trigonal BrHOSr in P3m1, no. 156 / DFT (PBEsol) / cell volume per atom 18.9 Å³ per atom
cubic Ca2LaFeO6 (calcium lanthanum iron oxide) in Fm-3m, no. 225 / r2SCAN+SOC (remark: not the ground state) / magnetic moment 0.30 Bohr magnetons per atom
hexagonal CaCu2Al3 intermetallic in P6/mmm, no. 191 / PBEsol+D3(BJ) (remark: doubtful: it includes the strain energy of another functional's geometry) / E_f -0.31 eV atom⁻¹
cubic Ba4FO3 in Pm-3m, no. 221 / DFT (r2SCAN) / cell volume per atom 21.1 Å³ per atom
tetragonal AgZn2AlS4 (silver zinc aluminum sulfide) in I-42m, no. 121 / PET-MAD-S 1.6 (machine-learned potential) / shear modulus (VRH average) 25.72 GPa / E_VRH 68.74 GPa / single-crystal elastic constant C11 92.74 GPa / single-crystal elastic constant C12 59.86 GPa / single-crystal elastic constant C13 59.75 GPa / single-crystal elastic constant C33 87.27 GPa
W2Ta3 in C2/m / HISS / B_0 253 GPa [expt.: Ta0.6W0.4 (alloy, Im-3m): bulk modulus = 237.9 GPa (298 K, ultrasonic pulse superposition)]
hexagonal BrF2Na in P63/mmc, no. 194, on the lattice of NaClF2 / DFT (r2SCAN) / static dielectric constant 5.5
monoclinic ordered Mg0.75Zn0.25Se in Cm, no. 8 / hybrid DFT (HSE06) / calculated energy gap 3.11 eV